Computed values

1. Nb-V-Pd compound NbVPd10 [No. 12]: BEEF-vdW formation energy -0.26 eV per atom
2. Ti2Ag [Cmmm]: PBEsol formation energy 0.07 eV per atom [expt.: Ti2Ag (I4/mmm): formation enthalpy -0.02384 eV/atom (powder, direct synthesis calorimetry)]
3. Ti3Ni3Ge2Si [Imm2]: r2SCAN+rVV10 (remark: doubtful: it includes the strain energy of another functional's geometry) formation energy -0.78 eV per atom
4. YScN2 [R-3m]: PBEsol formation energy -1.94 eV per atom
5. MgAg2GeTe4 [No. 40]: HSE06 formation energy -0.37 eV per atom
6. Zn2Cd3SSe4 [Imm2]: PBEsol formation energy -0.61 eV per atom
7. Cd2Hg4S3Se3 [No. 156]: PET-MAD-S 1.6+D3(BJ) (machine-learned potential) formation energy -0.42 eV per atom
8. Ga3Sc5N7P [P3m1]: SevenNet-0 (machine-learned potential) formation energy -1.06 eV per atom
9. ScInGaNiO6 [No. 146]: LDA (remark: doubtful: it includes the strain energy of another functional's geometry) formation energy -2.20 eV per atom
10. anatase-type zirconium(IV) oxide [No. 141]: TM formation energy -3.47 eV per atom [expt.: ZrO2 (monoclinic, P21/c): formation enthalpy -1100.6 kJ/mol (298 K)]
11. zirconium copper nitride (Zr3CuN) [No. 63]: r²SCAN formation energy -0.96 eV per atom
12. hafnium niobium vanadium telluride (HfNbVTe6) [No. 156]: optB88-vdW (remark: doubtful: it includes the strain energy of another functional's geometry) formation energy -0.49 eV per atom
13. chromium aluminium carbide [No. 160]: HSE06 formation energy 0.33 eV per atom
14. PbGeP2 [No. 122]: PBEsol formation energy 0.11 eV per atom
15. ReSSe [Cm]: r2SCAN+D3(BJ) formation energy -0.34 eV per atom
16. cubic tripotassium hexafluoroaluminate, Immm starting geometry: LDA formation energy -3.37 eV per atom [expt.: K3AlF6 (I41/a): formation enthalpy -3.4804 eV/atom]
17. NbW3S7Se [P3m1]: rev-vdW-DF2 formation energy -0.96 eV per atom
18. magnesium zinc copper nitride (MgZnCu2N) [No. 123]: vdW-DF-cx (remark: doubtful: it includes the strain energy of another functional's geometry) formation energy 0.24 eV per atom
19. ordered PbSn0.5Si0.5P2 [No. 82]: PET-OMAD-S (machine-learned potential) formation energy 0.08 eV per atom
20. BaCa2CuSi2O8 [No. 164]: revTPSS formation energy -2.63 eV per atom
21. titanium niobium oxide (TiNbO4) [No. 119]: r²SCAN formation energy -3.07 eV per atom
22. V-Ru compound V3Ru2 [No. 123]: PBEsol formation energy -0.26 eV per atom
23. TiVSnS6 [R3]: LDA (remark: doubtful: it includes the strain energy of another functional's geometry) formation energy -1.00 eV per atom
24. Co-In compound Co2In3 [No. 164]: r²SCAN formation energy 0.08 eV per atom